First-principles data

AlB2-type YB<sub>2</sub>, -1% uniaxial deformation along [11-20] | PET-MAD-S 1.6 (machine-learned potential) (remark: without LO-TO splitting) | ω<sub>max</sub>(Γ) 605 1/cm
hexagonal TiSiO<sub>4</sub> (P-6m2), +2% uniaxial deformation along [1-100] | PET-OMAD-S (machine-learned potential) (remark: without LO-TO splitting) | ω<sub>max</sub>(Γ) 1182 1/cm
tetragonal GaAuSeTe (P4/mmm) | MACE-MPA-0 (machine-learned potential) (remark: without LO-TO splitting) | ω<sub>max</sub>(Γ) 122 1/cm
AlSb (F-43m) | PET-MAD-S 1.6 (machine-learned potential) (remark: without LO-TO splitting) | ω<sub>max</sub>(Γ) 305 1/cm; vs experimental value: highest zone-centre phonon 319 cm⁻¹ (infrared reststrahlen reflectivity)
Mn2NCl (P-4m2) | MACE-MPA-0 (machine-learned potential) (remark: without LO-TO splitting) | ω<sub>max</sub>(Γ) 559 1/cm
cubic SnAu<sub>2</sub>Ag (F-43m) | MACE-MPA-0 (machine-learned potential) (remark: without LO-TO splitting) | ω<sub>max</sub>(Γ) 107 1/cm
Ba2PbSnO6 (P4/mmm) | SevenNet-l3i5 (machine-learned potential) (remark: without LO-TO splitting) | ω<sub>max</sub>(Γ) 593 1/cm
ZrCuP (P-62m) | SevenNet-l3i5 (machine-learned potential) (remark: without LO-TO splitting) | ω<sub>max</sub>(Γ) 277 1/cm